{"compound": "La3YLu2Se3S3", "space_group": "Cm", "method": "optB86b-vdW", "computed energy gap [eV]": 0.0}
{"compound": "ordered BeTe0.75Se0.25", "space_group": "Amm2", "method": "QSGW", "computed energy gap [eV]": 3.0}
{"compound": "ordered Cs0.5KRb0.5AuP", "space_group": "Pm", "system": "biaxial ε_∥ = +2%, (001) plane", "method": "DD-RSH-CAM", "computed energy gap [eV]": 2.0}
{"compound": "rhombohedral aluminum carbide", "system": "biaxial ε_∥ = -1%, (10-10) plane", "experimental value": "unstrained Al4C3 (R-3m): band gap = 3.0 eV (approximate value)", "method": "HSE06", "computed energy gap [eV]": 2.1}
{"compound": "Mg5Si", "space_group": "P-62m", "method": "HSE06", "computed energy gap [eV]": 0.0}
{"compound": "NbHfGe2", "space_group": "Imm2", "method": "HSE03", "computed energy gap [eV]": 0.0}
{"compound": "TlCdCsCl6", "space_group": "P312", "system": "biaxial ε_∥ = +0.75%, (0001) plane", "method": "HSE06", "computed energy gap [eV]": 3.4}
{"compound": "GaHg2CuTe4", "space_group": "I-4", "method": "HSE06", "computed energy gap [eV]": 0.6}
{"compound": "InHCl", "space_group": "I4/mmm", "system": "pressure: 2 GPa", "method": "HSE06", "computed energy gap [eV]": 3.3}
{"compound": "Cu2AgPt", "space_group": "P2/m", "method": "revTPSS", "computed energy gap [eV]": 0.0}
{"compound": "RuAsSe", "space_group": "P2_1/c", "system": "same cell size and shape as FeAsSe", "method": "DD-RSH-CAM", "computed energy gap [eV]": 1.3}
{"compound": "Au2GeTe3", "space_group": "Cmc21", "system": "on the lattice of Au2SiTe3", "method": "HSE06+D3(BJ)", "computed energy gap [eV]": 0.6}
{"compound": "Ca4BiS2I", "space_group": "I4/mmm", "method": "HSE06", "computed energy gap [eV]": 1.8}
{"compound": "IrRhZnAl", "space_group": "F-43m", "method": "LAK", "computed energy gap [eV]": 0.0}
{"compound": "SrSbS2Cl", "space_group": "C2/m", "method": "evGW0@r2SCAN", "computed energy gap [eV]": 2.8}
{"compound": "Rh2Cu3", "space_group": "I4/mmm", "system": "at 8 GPa", "method": "HISS", "remark": "doubtful: it relaxed to a cell whose proportions differ from the given one's by over 8%", "computed energy gap [eV]": 0.0}
{"compound": "InSBr", "space_group": "P3m1", "method": "Hartree-Fock", "computed energy gap [eV]": 9.8}
{"compound": "L12 Cu3Pt", "system": "+3% strain along [110], no Poisson relaxation", "experimental value": "unstrained Cu3Pt (ordered L1_2, Pm-3m): band gap = 0 eV (metallic, no gap)", "method": "HSE06", "computed energy gap [eV]": 0.0}
{"compound": "Cd3ZnMg2O6", "space_group": "P1", "method": "DD-r2SCANH", "computed energy gap [eV]": 3.0}
{"compound": "ordered BeZn0.5Hg0.5Se2", "space_group": "I-4", "method": "r²SCAN", "computed energy gap [eV]": 2.0}
{"compound": "Pt2AsTe", "space_group": "P-6m2", "method": "HSE06", "computed energy gap [eV]": 0.0}
{"compound": "BiSbAs2", "space_group": "R3m", "system": "+1% uniaxial strain along [1-100]", "method": "r2SCAN+rVV10", "computed energy gap [eV]": 0.0}
{"compound": "SrLi2SiS4", "space_group": "I-42m", "experimental value": "band gap = 3.94 eV (powder, 295 K, diffuse reflectance)", "method": "HISS", "computed energy gap [eV]": 4.2}
{"compound": "Zn2AgAu2Ca", "space_group": "P-3m1", "system": "(0001) biaxial strain, ε_∥ = -3%, ε_⊥ = 0", "method": "PBEsol", "computed energy gap [eV]": 0.0}
{"compound": "hexagonal LiO", "space_group": "P63/mmc", "system": "+2% biaxial strain in the (11-20) plane", "experimental value": "unstrained LiO (P63/mmc): optical gap = 3.0 eV (powder, 295 K, UV/Vis diffuse reflectance)", "method": "HSE06", "computed energy gap [eV]": 4.3}
{"compound": "Lu2Pt2Ga", "space_group": "C2/m", "method": "HSE06", "computed energy gap [eV]": 0.0}
{"compound": "TaWSe3S", "space_group": "Pm", "system": "+1.5% biaxial strain in the (001) plane, other dimensions held", "method": "HSE06+D3(BJ)", "computed energy gap [eV]": 0.0}
{"compound": "ordered PtAl0.25Ga0.75Ge", "space_group": "P-43m", "method": "optB86b-vdW", "computed energy gap [eV]": 0.0}
{"compound": "cubic strontium hafnate", "system": "pressure: 10 GPa", "experimental value": "SrHfO3 (cubic perovskite, Pm-3m) at ambient pressure: band gap = 6.1 eV", "method": "rSCAN", "computed energy gap [eV]": 4.4}
{"compound": "ordered CuGa0.5Al0.5O2", "space_group": "P-3m1", "experimental value": "CuGa0.5Al0.5O2 (alloy, R-3m): band gap = 2.84 eV (optical absorption)", "method": "LDA+U", "computed energy gap [eV]": 1.7}
{"compound": "InCa2IO6", "space_group": "R3", "method": "LC-ωPBE", "computed energy gap [eV]": 7.9}
{"compound": "BeS", "space_group": "P-3m1", "experimental value": "BeS (F-43m): band gap = 5.5 eV", "method": "HSE06+D3", "computed energy gap [eV]": 4.6}